Q: What does PBE give for C15 TaV2 (+1.5% uniaxial strain along [001])?
A: The V/N is 15.2 A^3/atom.
Experimentally, unstrained TaV2 (Fd-3m) has a volume of 15.29 Å³/atom (diffraction).

Task: estimate the PBE result for tetragonal zircon BiVO4 (I4_1/amd, No. 141).
Answer: V/N 14.8 A^3/atom
As measured, it has a volume of 14.63 Å³/atom (diffraction).